Computed values

compound, symmetry, system, method, remark, theoretical band gap [eV], measured
CuSeF, C2/m, -, DFT (r2SCAN), -, 0.0, -
K4Na2PBi, P-6m2, -, sX-LDA, -, 0.2, -
C20H10Br8O4, P-1, -, DD-PBE0, -, 4.1, -
LiScSn2O6, R3, -, evGW@r2SCAN, -, 5.2, -
BaMgCu, P4/nmm, under biaxial strain of +2% in the (001) plane, hybrid DFT (HSE06), -, 0.0, -
TiPtSe4, P2/m, -, r2SCAN+D3(BJ), doubtful: the gap is so narrow that the bands may be crossed or inverted, 0.1, -
C20H8S2, P2_1/c, -, DD-r2SCANH, -, 3.1, -
Ba2PdTe, R-3m, -, DFT (PBEsol), -, 0.6, -
SnPt2S2Se4, P3m1, -, HSE06+D3(BJ), -, 0.0, -
Ag2Ni, P-3m1, -, vdW-DF2, -, 0.0, -
Au5Zn, P-62m, "ε_[0001] = -1.5%, uniaxial", hybrid DFT (HSE06), -, 0.0, -
IrAsF6, R-3, -, hybrid DFT (HSE06), -, 3.3, -
Hf2TiVO8, Pmm2, at 3 GPa, DFT (PBEsol), -, 0.0, -
K2SnCl4I2, I4/mmm, -, GW (G0W0@r2SCAN), -, 3.7, -
ordered LaP0.25Sb0.25As0.5, Cmmm, under biaxial strain of -1.5% in the (001) plane, hybrid DFT (HSE06), -, 0.0, -
MgLaPt, C2/m, pressurized to 2 GPa, DFT (PBEsol), -, 0.0, -
Ta2PtAl3, R-3m, -, hybrid DFT (HSE06), -, 0.0, -
ordered Nb0.5Ta0.5VC2, C2/m, -, DFT (r2SCAN), -, 0.0, -
Co11Si5, Pm-3m, -, hybrid DFT (HSE06), -, 0.0, -
C3I3N3, R-3c, at 3 GPa, HSE06+D3, -, 3.3, -
CrRu2MgZn, Pmmn, +0.75% biaxial strain in the (100) plane, hybrid DFT (HSE06), -, 0.0, -
Ti2SiSbTe2, P-4m2, on the lattice of Ti2SiAsTe2, HSE06+D3(BJ), -, 0.0, -
cubic perovskite potassium niobate, -, "ε_[001] = +1%, uniaxial", DFT (PBEsol), -, 1.5, -
ordered LuMo0.5W0.5N3, R3, -, DFT (PBEsol), -, 1.3, -
LaSn, Cmcm, -, r2SCAN+SOC, -, 0.0, -
Mg3ZnCd2S4Se2, P1, -, GW (G0W0@r2SCAN), -, 3.7, -
tetragonal CHN, I4mm, pressurized to 1 GPa, r2SCAN+D4, -, 6.8, -
KBe2BO3F2, R32, relaxed from the R32 structure, hybrid DFT (HSE06), -, 8.2, optical gap 8.43 eV (UV absorption edge)
8H-SiC, P63mc, +5.4% shear strain between [11-20] and [1-100], CAM-B3LYP, -, 5.4, "unstrained SiC (8H, P63mc): band gap 2.86 eV (indirect, exciton gap)"
ZrMoWO8, Cm, "ε_[010] = -1.5%, uniaxial", GLLB-SC, -, 5.0, -
In4GaAlAs6, Cm, -, r2SCAN+D3(BJ), -, 0.5, -
PtCd15, P-6m2, -, hybrid DFT (HSE06), -, 0.0, -